First-principles data

Calculations on Hf2PN in P6_3/mmc, #194 with r2SCAN yield a volume of 14.6 A^3/atom.
With r2SCAN, we obtain for C36 ThMg2 in P6_3/mmc, #194 a volume of 26.1 A^3/atom. Experimentally, ThMg2 (Fd-3m) has a volume of 26.23 Å³/atom (diffraction).
Calculations on LiInZrBr6 in P-31c with r²SCAN+rVV10 yield a volume of 31.5 A^3/atom.
Calculations on PdAuTe4 in C2/m, #12 with r²SCAN+rVV10 yield a volume of 25.4 A^3/atom.
With r²SCAN+rVV10, we obtain for Ta2NbMoTe8 in Imm2 a volume of 27.0 A^3/atom.
With r2SCAN, we obtain for LaMnCuP2 in I-4m2, #119 a volume of 17.9 A^3/atom.
Calculations on Li2TlGaO4 in I-42m, #121 with r2SCAN yield a volume of 11.9 A^3/atom.
With r2SCAN, we obtain for Fe6CoRu in R-3m, #166 a volume of 12.0 A^3/atom.